Calculated properties

crystal  space group  case  theory  remark  result  experiment
trigonal PbSi₂  P3m1, No. 156  -  DFT (LDA)  -  E_f 0.31 eV atom⁻¹  -
trigonal V₂CN  P3̄m1, No. 164  spin polarization neglected  DFT-r2SCAN  -  electronic DOS in a window of about ±0.4 eV centered on the Fermi energy 0.673 states/eV per atom  -
rhombohedral AlGa₃Zn₂O₈  R3̄m, No. 166  +1.5% equibiaxial strain in (0001)  MACE-MPA-0 (machine-learned potential)  -  strain energy Es 5.033 meV/atom; average of the two in-plane principal stresses (tension taken as positive) 4.983 GPa  -
monoclinic copper indium telluride  C2/m, No. 12  +0.5% equibiaxial strain in (100)  PBE+D4  -  atomic volume 24.6 Å3/atom  unstrained CuInTe2 (I-42d): volume = 29.33 Å³/atom (diffraction)
tetragonal Nb₂S₅  I4/mmm, No. 139  under 4 GPa pressure  DFT-PBEsol  -  electronic DOS in a window of about ±0.2 eV centered on the Fermi energy 0.404 states/eV per atom  -
orthorhombic germanium selenide  -  uniaxially strained by -1.5% along [001]  r²SCAN+rVV10  -  strain energy Es 0.505 meV/atom; uniaxial stress (tension positive) -0.354 GPa  -
orthorhombic Mo₃TiS₄Se₄  Pmm2, No. 25  +2% equibiaxial strain in (010)  DFT-r2SCAN  doubtful: the average over energy may be far from the value at the Fermi level itself, and can even change the other way  electronic DOS in a window of about ±0.4 eV centered on the Fermi energy 0.294 states/eV per atom  -
trigonal ZrPCl  P3m1, No. 156  -  DFT (LDA)  -  lowest Γ-point phonon frequency excluding acoustic modes (imaginary reported as negative) 144.2 cm⁻¹; mean high-frequency relative permittivity 10.88; n_avg (long-wavelength limit, mean over directions) 3.299  -
ZrP2  Pnma  +3% uniaxial strain along [010], other dimensions held  DFT-PBE  -  average distance from each atom to its closest neighbor 2.624 Å; shortest Zr–X distance (X in the first shell) 2.725 Å; longest Zr bond length in the first coordination shell 2.829 Å  -
monoclinic TiHfGe₂O₈  Cm, No. 8  -  DFT-PBE  -  unit-cell parameter a 10.63 Å; b-axis lattice constant 3.807 Å; unit cell dimension c 7.606 Å; mass density 5.770 g/cm^3; average distance from each atom to its closest neighbor 1.919 Å; cell angle beta (conventional cell) 110.9 °  -
hexagonal MoSnS₄  P6̄m2, No. 187  -  DFT (LDA)  without LO-TO splitting  highest-frequency Γ mode without LO–TO splitting 428 cm⁻¹  -
rhombohedral Zr₄C₃  R3̄m, No. 166  -  PBE+D3(BJ)  -  calculated bandgap energy 0.00 eV  -
MoWSeS₂Te  -  free-standing 2D crystal, +1.6% uniaxial strain along the shortest lattice vector  PET-OMat-S (machine-learned potential)  -  strain energy Es 2.424 meV/atom; uniaxial stress (tension positive) 1.518 N/m  -
face-centered cubic ruthenium  -  -  DFT-PBEsol  -  bulk elastic modulus 345 GPa  Ru (P63/mmc): bulk modulus = 320.8 GPa (298 K, isothermal)
hexagonal dihafnium sulfide  P6₃/mmc, No. 194  -  SevenNet-l3i5 (machine-learned potential)  -  atomic volume 19.5 Å3/atom  -
alpha-WB  I41/amd  -1.6% biaxial strain in the (001) plane  DFT-r2SCAN  -  out-of-plane strain ε⊥ for the (001) orientation 1.460 %  -